Calculated properties

formula; space group; system; expt.; functional; remark; result
In4Se3S; Cm; -; -; r2SCAN+rVV10; doubtful: it includes the strain energy of another functional's geometry; formation energy -0.67 eV/atom
spinel MgGa2O4; Fd-3m; (001)-plane biaxial strain: +2%; -; PET-OMAD-S (machine-learned potential); -; "energy relative to the unstrained cell 4.814 meV/atom; mean in-plane stress, positive in tension 3.523 GPa"
Ga5P4As; I-4; -; GaP0.8As0.2 (alloy, F-43m): smallest direct gap = 2.44 eV (polycrystal, 1e+17 carriers per cm³, 300 K, electroreflectance); GW (G0W0@PBE); -; calculated smallest direct gap 2.434 eV
Ba2ZrPbO6; P4/mmm; -1% uniaxial strain along [110]; -; DFT-PBEsol; -; "energy relative to the unstrained cell 1.036 meV/atom; uniaxial stress, positive in tension -2.033 GPa"
ZrCoAs; F-43m; -; -; SevenNet-0 (machine-learned potential); -; formation energy -0.78 eV/atom
GeSi5; P3m1; uniaxially strained by -2% along [0001]; -; DFT-PBE; -; "lattice constant a 3.911 Å; lattice constant c 18.68 Å; density 2.859 g/cm³; mean distance to the nearest neighbour 2.354 Å; shortest distance from Si to its first shell of neighbours 2.335 Å; longest distance from Si to its first shell of neighbours 2.394 Å"
CdI2-type MgBr2; P-3m1; -; band gap = 8.2 eV; HSE06@PBE; -; calculated band gap 5.54 eV
spinel CdCr2S4; -; -; ordered moment = 3 μB (normal cubic spinel, single crystal, for Cr, 2 K, SQUID magnetometry); DFT (r2SCAN); -; "hole mass (harmonic mean over directions) 4.415 m_e; largest spin moment on one atom 2.806 μB"
GaAlPAs; Pmm2; (001)-plane biaxial strain: +1%; -; DFT (LDA); -; calculated smallest direct gap 1.341 eV
Cd2Hg2Cl3I5; Pmm2; (001)-plane biaxial strain: +1%; -; PET-OMAD-S+D3(BJ) (machine-learned potential); doubtful: it relaxed to a cell whose proportions differ from the given one's by over 8%; volume 32.0 Å³/atom
Pb2ZrHfO6; P4mm; +0.5% biaxial strain in the (001) plane; -; MACE-MPA-0 (machine-learned potential); -; "energy relative to the unstrained cell 0.505 meV/atom; mean in-plane stress, positive in tension 1.091 GPa"
K4PtNi; R-3m; +1% uniaxial strain along [1-100]; -; PET-OMat-S (machine-learned potential); -; "energy relative to the unstrained cell 0.095 meV/atom; uniaxial stress, positive in tension 0.076 GPa"